First-principles data

1. ordered MnTe$_{0.5}$Se$_{0.5}$ [P3m1], ferromagnetic (11-20) planes stacked antiferromagnetically: PBEsol ρ$_{calc}$ 5.127 g/cc, average nearest-neighbor distance 2.526 Å
2. ideal beta-cristobalite GeO$_2$: LDA (remark: doubtful) a-axis lattice constant 7.893 Å, average nearest-neighbor distance 1.709 Å
3. NaOH [Pbcm], +1.5% biaxial strain in the (010) plane, other dimensions held: PBE (remark: doubtful) m$_h$* (harmonic average over directions) 1.401 m_e
4. NaMnAs [P4/nmm]: PET-OMat-S (machine-learned potential) volume per atom 18.6 Å³ per atom [experiment: volume 20.87 Å³/atom (diffraction)]
5. ordered Mg$_{0.2}$Zn$_{0.8}$O [R3m], ε$_{biax}$ = +1.5% in the (0001) plane: PBEsol m$_h$* (harmonic average over directions) 0.576 m_e, E$_{strained}$ − E$_{unstrained}$ 4.306 meV atom⁻¹, average in-plane normal stress (+ tensile, − compressive) 3.635 GPa
6. Re2MoO9 [P4/mmm], -3% uniaxial strain along [110]: PBE calculated band gap E$_g$ 0.00 eV
7. WCrCN [I-4m2], at 6 GPa: PBE calculated band gap E$_g$ 0.00 eV
8. NdAuPb [P-3m1]: PBEsol calculated band gap E$_g$ 0.00 eV
9. Ta$_2$NbWC$_3$ [R3m], at a pressure of 10 GPa: PBE density of states within about 0.2 eV of the Fermi energy 0.217 states/eV per atom
10. HfVN$_2$ [P-3m1]: AM05 (remark: doubtful: it includes the strain energy of another functional's geometry) formation energy from the elements -1.15 eV atom⁻¹
11. B2 CoFe: r2SCAN density of states within about 0.2 eV of the Fermi energy 0.318 states/eV per atom, average band velocity magnitude at E$_F$ 7.067 10⁵ m/s, spin polarisation near the Fermi level -17.82 %, maximum site-projected spin moment 3.068 μ_B [experiment: ordered moment 3 μB (B2, for Fe, ordered alloy, approximate value, polarised neutron diffraction)]
12. Sc$_2$AlN$_3$ [Immm], ε$_{biax}$ = +3% in the (001) plane: CHGNet 0.3.0+D3(BJ) (machine-learned potential) lowest ω$_{opt}$(Γ) (< 0 if imaginary) 97.10 cm⁻¹